According to G0W0 with the Bethe-Salpeter equation (from r2SCAN), Cs3TlV2O6F2 (space group P-3m1) has a calculated E_g^opt (G0W0+BSE) of 3.74 eV, a lowest zero-momentum exciton energy E_X (G0W0/BSE) of 3.77 eV and a calculated E_b of the optical-gap exciton of 2.43 eV.

According to G0W0 with the Bethe-Salpeter equation (from r2SCAN), calcium indate (CaIn2O4) (space group Fd-3m) has a calculated E_g^opt (G0W0+BSE) of 3.69 eV, a lowest zero-momentum exciton energy E_X (G0W0/BSE) of 3.69 eV and a calculated E_b of the optical-gap exciton of 0.30 eV. Experiment gives CaIn2O4 (Pnma) a band gap of 3.2 eV (powder, approximate, RuO2-loaded photocatalyst).

At the G0W0 with the Bethe-Salpeter equation (from r2SCAN) level, cesium hexafluoronickelate(IV) (Cs2NiF6) (space group Fm-3m) (remark: estimated for the indirect exciton, with the direct one at 1.36 eV) shows a calculated E_g^opt (G0W0+BSE) of 1.25 eV.

According to G0W0 with the Bethe-Salpeter equation (from r2SCAN), KYO2 (space group R-3m) has a calculated E_g^opt (G0W0+BSE) of 5.83 eV, a lowest zero-momentum exciton energy E_X (G0W0/BSE) of 5.83 eV and a calculated E_b of the optical-gap exciton of 0.68 eV.

At the G0W0 with the Wannier-Mott model (from r2SCAN) level, beryllium telluride (BeTe) (space group P6_3mc) (remark: estimated for the indirect exciton, with the direct one at 4.18 eV, and with the binding by the Wannier-Mott model) shows a calculated E_g^opt (G0W0+BSE) of 3.36 eV. Experiment gives BeTe (zincblende, F-43m) a band gap of 2.7 eV.

At the G0W0 with the Wannier-Mott model (from r2SCAN) level, Ba2BiInO6 (space group R-3) (remark: with the Wannier-Mott model standing in for that equation) shows a calculated E_g^opt (G0W0+BSE) of 1.35 eV.

According to G0W0 with the Wannier-Mott model (from r2SCAN), K2Ge2O3 (space group I2_13) (remark: with the binding by the Wannier-Mott model) has a calculated E_g^opt (G0W0+BSE) of 3.20 eV.

At the G0W0 with the Bethe-Salpeter equation (from r2SCAN) level, scheelite-type calcium tungsten oxide shows a calculated E_g^opt (G0W0+BSE) of 5.05 eV, a lowest zero-momentum exciton energy E_X (G0W0/BSE) of 5.05 eV and a calculated E_b of the optical-gap exciton of 1.49 eV.